ScNiGa₃ (Pnma) by r2SCAN -> ratio of the second-largest to the largest principal plasma energy 0.59, flat-surface solar absorptance 43 %, light transmittance τ_v of a layer of thickness 200 nm under daylight illumination 0.00 %, localised surface plasmon Q factor (−ε_1/ε_2) for 555 nm light 0.00, optical reflectivity at a wavelength of 555 nm 49 %, difference in %R between polarizations (λ = 555 nm) 4 points
Zr₂N (P4₂/mnm) by r2SCAN -> phonon contribution to the resistivity at T = 300 K along the best-conducting axis 15.55 μΩ-cm
LaGaTeO₆ (P3̄1c), temperature: 300 by HSE06 -> highest principal lattice thermal conductivity at 300 K from the Peierls–Boltzmann equation with the HSE06 hybrid functional 7.74 W/(m K), isotropic average of κ_l at 300 K in the absence of isotopic disorder (HSE06 Boltzmann transport calculation) 7.22 W/(m K), τ_4ph⁻¹/τ_tot⁻¹ for heat-carrying phonons at T = 300 K (HSE06, Boltzmann equation) 4.3 %, phonon mean free path at which the normalized cumulative κ_L reaches 0.5 (BTE with HSE06, T = 300 K) 31.0 nm, lattice contribution to the a-axis thermal conductivity at 300 K (HSE06 + BTE) 7.74 W/(m K), lattice thermal conductivity along the b axis at 300 K from the Boltzmann transport equation with HSE06 7.74 W/(m K)
Ti₃C₂N (P3̄m1) by r2SCAN -> electron-phonon-coupling-weighted log-average phonon energy 45.7 meV, λ⟨ω²⟩ (r2SCAN) 944 meV²
ZnCoF₆ (R3̄) by r2SCAN -> computed E_g 0.48 eV
BeHfTe (P4/nmm) by r2SCAN -> bulk elastic modulus 37 GPa
B2 ScPt (Pm-3m) by PBEsol -> E_form -1.21 eV atom⁻¹; vs experiment: formation enthalpy -209.6 kJ/mol
Sc₃Al (P6₃/mmc) by vdW-DF-cx -> volumetric mass density 3.19 g/cm^3, energy above the lowest-energy combination of other phases -12 meV per atom, N(E_F) 1.49 per eV per atom